DFT results

[r²SCAN+rVV10] Ba₂YSb₃Te₈ (P2₁/m): crystallographic density D_x = 5.85 g/cm³, ΔE vs. competing phases = 19 meV per atom, E_coh = 3.61 eV/atom
[HSE06] HfP₂O₇ (P2₁2₁2₁): calculated band-gap energy = 7.27 eV
[r²SCAN] HoV₆Sn₆ (P6/mmm): G-modulus = 88 GPa, Young modulus = 216 GPa
[r²SCAN] Nb₂B (Cmcm), spin-orbit: if heavy: logarithmic moment ω_log of the Eliashberg spectral function at the r2SCAN level, after any spin-orbit correction = 23.7 meV, clean-limit λ_L (r2SCAN, SOC-corrected where applicable) = 42 nm, clean-limit coherence length (r2SCAN, with any SOC correction) = 793 nm, electron–phonon coupling constant times mean square phonon energy (r2SCAN, including any spin–orbit correction) = 385 meV²
[HSE06] Ba2SiO3(TeO3) (P212121): calculated band-gap energy = 3.91 eV
[HSE06] RuTeSe (Pmn2₁): volume per atom = 20.3 Å3/atom
[r²SCAN+rVV10] Sr₄Bi₃I (Im3̄m): G-modulus = 8.4 GPa, Young modulus = 23.4 GPa
[Boltzmann equation in PET-MAD, on a structure that the potential relaxed and DFT didn't] Cd3P2O8 (P21/c), temperature: 300: MLIP-BTE fraction of phonon thermal conductivity arising from intermode tunneling at 300 K = 55.63 %, relative contribution of four-phonon processes to the scattering of heat-carrying modes at 300 K, from the Boltzmann transport equation with a machine-learned potential = 20.4 %, phonon mean free path at 50% cumulative lattice thermal conductivity at 300 K (BTE, machine-learning potential) = 2.4 nm, 300 K lattice thermal conductivity (LTC) along a from the Peierls–Boltzmann equation using a machine-learned potential = 0.73 W m-1 K-1, lattice thermal conductivity along the b axis at 300 K from the Boltzmann transport equation with a machine-learning potential = 0.76 W m-1 K-1, κ_ph ∥ c (300 K, BTE, ML potential) = 1.00 W m-1 K-1
[r²SCAN] Al2O3 (Cm): volume per atom = 10.0 Å3/atom; vs expt.: Al2O3 (R-3c): volume 8.47 Å³/atom (diffraction)
[LDA] TiNb₄Al(103) (P4/mmm): surface energy per unit area = 2.25 J/m2
[r²SCAN, with independent particles] YIrCu (Imma), gap: HSE06: thickness giving an optical density (OD) of 3 at a wavelength of 193 nm = 57 nm, film refractive index at 193 nm = 1.38, imaginary part of the film's refractive index at 193 nm = 1.92
[r²SCAN] AlRhO3 (R-3): G-modulus = 122 GPa, Young modulus = 315 GPa
[r²SCAN] LuAlO3 (Ia-3), (110) surface: surface energy per unit area = 1.78 J/m2
[r²SCAN] K₂WO₃(TeO₃) (P2₁3), (211)-oriented surface (remark: perhaps lowered by a distortion): surface energy per unit area = 0.47 J/m2
[r²SCAN] La2Pt2O7 (Fd-3m), temperature: 300: largest principal value of the r2SCAN BTE lattice thermal conductivity tensor at 300 K = 13.04 W m-1 K-1, lattice contribution to the thermal conductivity at 300 K (directional average, single isotope per element, r2SCAN + BTE) = 13.09 W m-1 K-1, r2SCAN BTE 4ph share of heat-carrying phonon scattering at T = 300 K = 5.3 %, phonon MFP at 50% of cumulative κ_L at 300 K from the Boltzmann transport equation with r2SCAN = 151.8 nm, κ_L along a at 300 K (BTE, r2SCAN) = 13.04 W m-1 K-1, lattice thermal conductivity along the b axis at 300 K (BTE, r2SCAN) = 13.04 W m-1 K-1
[r²SCAN+rVV10] CuCd2AlTe4 (I-4): volume per atom = 30.5 Å3/atom
[r²SCANh] LiNbTcBi (F4̄3m): calculated minimum direct energy gap = 1.59 eV, crystallographic density D_x = 10.18 g/cm³, ΔE vs. competing phases = 366 meV per atom
[r²SCAN] NbMnCo2 (Fm-3m): highest magnetic moment on any atom = 3.57 Bohr magnetons, saturation magnetization = 1.33 T, absolute spin polarisation at the Fermi level = 87 %, FM stabilisation energy against the most favourable competing order = 100 meV per magnetic atom
[r²SCAN+DMFT at 600 K, paramagnetic] tenorite (CuO), double counting: following, kelvin: 600: largest long-time local moment (z component, paramagnetic DMFT) = 0.82 Bohr magnetons, largest single-axis instantaneous local moment from dynamical mean-field theory = 0.93 Bohr magnetons
[r²SCAN] ZrMnCo₂As₂ (I4̄2d): magnetic moment = 0.50 Bohr magnetons per atom
[r²SCAN] HgHfF6 (R-3): E_form = -3.11 eV/atom
[Boltzmann equation in PET-MAD, on a structure that the potential relaxed and DFT didn't] Ba₄ZrBi₄ (P2₁/c), temperature: 300: MLIP-BTE fraction of phonon thermal conductivity arising from intermode tunneling at 300 K = 34.49 %, relative contribution of four-phonon processes to the scattering of heat-carrying modes at 300 K, from the Boltzmann transport equation with a machine-learned potential = 11.6 %, phonon mean free path at 50% cumulative lattice thermal conductivity at 300 K (BTE, machine-learning potential) = 10.6 nm, 300 K lattice thermal conductivity (LTC) along a from the Peierls–Boltzmann equation using a machine-learned potential = 0.35 W m-1 K-1, lattice thermal conductivity along the b axis at 300 K from the Boltzmann transport equation with a machine-learning potential = 0.32 W m-1 K-1, κ_ph ∥ c (300 K, BTE, ML potential) = 0.28 W m-1 K-1
[r²SCAN] ordered Sn₀.₅Ge₀.₅O₂(001) (I4₁/a): VBM depth below vacuum = 8.20 eV
[r²SCAN+D4] ScSbTe3 (R-3): calculated band-gap energy = 0.53 eV
[r²SCAN, from the optical spectrum] NaCaNb₂O₆ (Pmn2₁): ω_p,intra = 3.56 eV
[r²SCAN+rVV10] MoSe2 (P-6m2): crystallographic density D_x = 6.23 g/cm³, ΔE vs. competing phases = 26 meV per atom, E_coh = 4.53 eV/atom; vs expt.: MoSe2 (2H, P63/mmc): density 6.9 g/cm³; MoSe2 (P63/mmc): cohesive energy 4.55 eV per atom (heats of formation)
[r²SCAN] Mg4Cu4Sn3Ge (P-43m): crystallographic density D_x = 5.68 g/cm³, ΔE vs. competing phases = 26 meV per atom, E_coh = 3.18 eV/atom, electronic density of states at the Fermi level N(E_F) = 0.34 per eV per atom
[r²SCAN] Ta2Pt2InGa (P-4m2): crystallographic density D_x = 13.55 g/cm³, ΔE vs. competing phases = 48 meV per atom, E_coh = 6.00 eV/atom
[r²SCAN+D4] YTe2 (P-3m1): magnetic moment = 0.00 Bohr magnetons per atom
[GGA-PBEsol] La₂AlI₃ (P3̄m1), wavelength: 555, thickness: 200: CIELAB b* = -3, CIELAB chroma = 10, total solar absorptance of a smooth, flat surface = 70 %, light transmittance τ_v of a layer of thickness 200 nm under daylight illumination = 4 %, width of the hyperbolic energy window = 0.58 eV, polarization-dependent reflectance difference (555 nm) = 8 points
[HSE06] FeP4 (C2221): calculated minimum direct energy gap = 2.18 eV; vs expt.: FeP4 (monoclinic, P21/c): band gap 0.32 eV (300 K, thermal gap, twice the resistivity activation energy, resistivity vs temperature)
[r²SCAN, intrinsic part, bands filled at 300 K] GaHfTe (P4/nmm): σ_SH (r2SCAN, spin ∥ spin current) = 4 ħ/e S/cm, spin Hall conductivity σ_SH from the r2SCAN meta-GGA = -172 ħ/e S/cm